Computed values

ordered NiGe$_{0.25}$Si$_{0.75}$ (Pm), under biaxial strain of -2.4% in the (001) plane / LDA / electronic density of states near the Fermi level (within about 0.2 eV): 0.304 states/eV per atom / strain energy: 13.82 meV atom⁻¹ / mean in-plane stress σ$_{∥}$ (positive = tensile): -7.769 GPa
Be$_{2}$CdGe$_{2}$ (P4/nmm) / PBE / electronic density of states near the Fermi level (within about 0.2 eV): 0.201 states/eV per atom
Cu$_{3}$Ni$_{3}$Sn$_{2}$ (R3m), pressure: 20 GPa / r2SCAN / electronic density of states near the Fermi level (within about 0.2 eV): 0.388 states/eV per atom
N$_{2}$TaTi (P4/mmm) / PBE / electronic density of states near the Fermi level (within about 0.2 eV): 0.465 states/eV per atom / Fermi velocity averaged over the Fermi surface: 7.801 10⁵ m/s
NbSi$_{2}$W (R$\bar{3}$m) / LDA / electronic density of states near the Fermi level (within about 0.2 eV): 0.760 states/eV per atom / Fermi velocity averaged over the Fermi surface: 4.676 10⁵ m/s
delta-Al$_{3}$Pd$_{2}$ / LDA / electronic density of states near the Fermi level (within about 0.2 eV): 0.232 states/eV per atom
T-La2CuO4 (I4/mmm) / PBEsol / electronic density of states near the Fermi level (within about 0.2 eV): 0.170 states/eV per atom
ordered Ta$_{0.5}$Nb$_{0.5}$N (Pmm2), pressure: 6 GPa / AM05 / electronic density of states near the Fermi level (within about 0.2 eV): 0.069 states/eV per atom
B2 TiRu (Pm-3m) / PBEsol / electronic density of states near the Fermi level (within about 0.2 eV): 0.268 states/eV per atom / Fermi velocity averaged over the Fermi surface: 6.656 10⁵ m/s / free-carrier plasma energy averaged over all directions: 4.981 eV / (ρλ)_avg over directions: 14.45 10⁻¹⁶ Ω m²
ordered PdNiGe$_{0.5}$Si$_{1.5}$ (Pm), under biaxial strain of +1.5% in the (001) plane / rSCAN / electronic density of states near the Fermi level (within about 0.2 eV): 0.268 states/eV per atom
TiSi$_{2}$ (titanium disilicide) (Fm$\bar{3}$m) / LDA / electronic density of states near the Fermi level (within about 0.2 eV): 1.088 states/eV per atom / Fermi velocity averaged over the Fermi surface: 3.404 10⁵ m/s / maximum spin magnetic moment on a single atom: 0.000 Bohr magnetons
rock-salt zirconium mononitride / PBE / electronic density of states near the Fermi level (within about 0.2 eV): 0.342 states/eV per atom / Fermi velocity averaged over the Fermi surface: 9.987 10⁵ m/s
NbSTe (P$\bar{3}$m1) / LDA / electronic density of states near the Fermi level (within about 0.2 eV): 0.594 states/eV per atom
Hf2CN (R-3m) / PBE / electronic density of states near the Fermi level (within about 0.2 eV): 0.229 states/eV per atom / Fermi velocity averaged over the Fermi surface: 8.955 10⁵ m/s
rock-salt scandium monoantimonide / SCAN / electronic density of states near the Fermi level (within about 0.2 eV): 0.157 states/eV per atom / Fermi velocity averaged over the Fermi surface: 6.960 10⁵ m/s / free-carrier plasma energy averaged over all directions: 2.845 eV / (ρλ)_avg over directions: 43.87 10⁻¹⁶ Ω m²
ordered W$_{1.5}$Mo$_{0.5}$IrCu (Pm), under biaxial strain of +1.5% in the (010) plane / r2SCAN / electronic density of states near the Fermi level (within about 0.2 eV): 0.696 states/eV per atom / strain energy: 10.39 meV atom⁻¹ / mean in-plane stress σ$_{∥}$ (positive = tensile): 7.518 GPa
Cu$_{2}$Pt (P$\bar{3}$m1), keeping the PtNi$_{2}$ lattice / PBEsol / electronic density of states near the Fermi level (within about 0.2 eV): 0.358 states/eV per atom / Fermi velocity averaged over the Fermi surface: 8.242 10⁵ m/s
Hf2NbTa2C5 (Imm2) / PBEsol / electronic density of states near the Fermi level (within about 0.2 eV): 0.309 states/eV per atom
Ga$_{3}$V (Pm$\bar{3}$n) / WC (remark: not the ground state) / electronic density of states near the Fermi level (within about 0.2 eV): 1.154 states/eV per atom / spin polarisation in the vicinity of the Fermi level: 30.48 % / maximum spin magnetic moment on a single atom: 1.774 Bohr magnetons
CaFe2As2 (I4/mmm), on the lattice of BaFe2As2 / LDA / electronic density of states near the Fermi level (within about 0.2 eV): 1.208 states/eV per atom / spin polarisation in the vicinity of the Fermi level: -27.09 % / maximum spin magnetic moment on a single atom: 2.175 Bohr magnetons; vs measured: unstrained CaFe2As2 (I4/mmm): ordered moment = 0.8 μB (for Fe)
InO$_{6}$Sr$_{2}$V (P4/mmm), keeping the Ba$_{2}$InVO$_{6}$ lattice / r2SCAN / electronic density of states near the Fermi level (within about 0.2 eV): 0.081 states/eV per atom
ordered In$_{0.5}$Al$_{0.5}$As$_{0.5}$Sb$_{0.5}$ (R3m) / PBE (remark: doubtful) / electronic density of states near the Fermi level (within about 0.2 eV): 0.052 states/eV per atom
CoSiTi (P$\bar{6}$2m), under biaxial strain of -1.5% in the (0001) plane / SCAN / electronic density of states near the Fermi level (within about 0.2 eV): 0.576 states/eV per atom
CoRh (P$\bar{6}$m2) / PBE (remark: doubtful) / electronic density of states near the Fermi level (within about 0.2 eV): 1.133 states/eV per atom / product of resistivity and electron mean free path along the c direction: 5.782 10⁻¹⁶ Ω m²
L10 FeNi (P4/mmm) / PBE / electronic density of states near the Fermi level (within about 0.2 eV): 0.630 states/eV per atom / Fermi velocity averaged over the Fermi surface: 4.604 10⁵ m/s / spin polarisation in the vicinity of the Fermi level: -48.40 % / maximum spin magnetic moment on a single atom: 2.693 Bohr magnetons; vs measured: FeNi (alloy, Fm-3m): ordered moment = 2.6 μB (for Fe, neutron diffuse scattering)
NbW$_{2}$ (I4/mmm), keeping the W$_{2}$Mo lattice / PBEsol / electronic density of states near the Fermi level (within about 0.2 eV): 0.380 states/eV per atom / Fermi velocity averaged over the Fermi surface: 8.789 10⁵ m/s / free-carrier plasma energy averaged over all directions: 7.542 eV / intraband plasma frequency ω$_{p}$ (E ∥ ab): 7.722 eV / intraband plasma energy for polarisation parallel to the c axis: 7.168 eV / (ρλ)_avg over directions: 8.710 10⁻¹⁶ Ω m²
rock-salt vanadium monocarbide, under biaxial strain of +2% in the (001) plane, other dimensions fixed / PBEsol / electronic density of states near the Fermi level (within about 0.2 eV): 0.576 states/eV per atom / Fermi velocity averaged over the Fermi surface: 4.609 10⁵ m/s / strain energy: 16.78 meV atom⁻¹ / mean in-plane stress σ$_{∥}$ (positive = tensile): 14.91 GPa
AuIn$_{2}$ (Fm$\bar{3}$m) / WC / electronic density of states near the Fermi level (within about 0.2 eV): 0.349 states/eV per atom / Fermi velocity averaged over the Fermi surface: 11.36 10⁵ m/s
B2 NiSi (Pm-3m) / PBE / electronic density of states near the Fermi level (within about 0.2 eV): 0.294 states/eV per atom / Fermi velocity averaged over the Fermi surface: 6.963 10⁵ m/s
S$_{2}$Se$_{2}$SnTi, 2D form / r2SCAN / electronic density of states near the Fermi level (within about 0.2 eV): 0.117 states/eV per atom
ordered Ta$_{0.25}$Nb$_{0.75}$P (Pmm2), under biaxial strain of -1.2% in the (010) plane / PBEsol (remark: doubtful: the k-mesh, or the interpolation on it, may be too coarse) / electronic density of states near the Fermi level (within about 0.2 eV): 0.115 states/eV per atom
perovskite strontium ferrate(IV) / PBEsol / electronic density of states near the Fermi level (within about 0.2 eV): 0.225 states/eV per atom / spin polarisation in the vicinity of the Fermi level: -29.43 % / maximum spin magnetic moment on a single atom: 2.780 Bohr magnetons; vs measured: ordered moment = 2.96 μB (for Fe, at 2 K, by neutron diffraction, on a single crystal)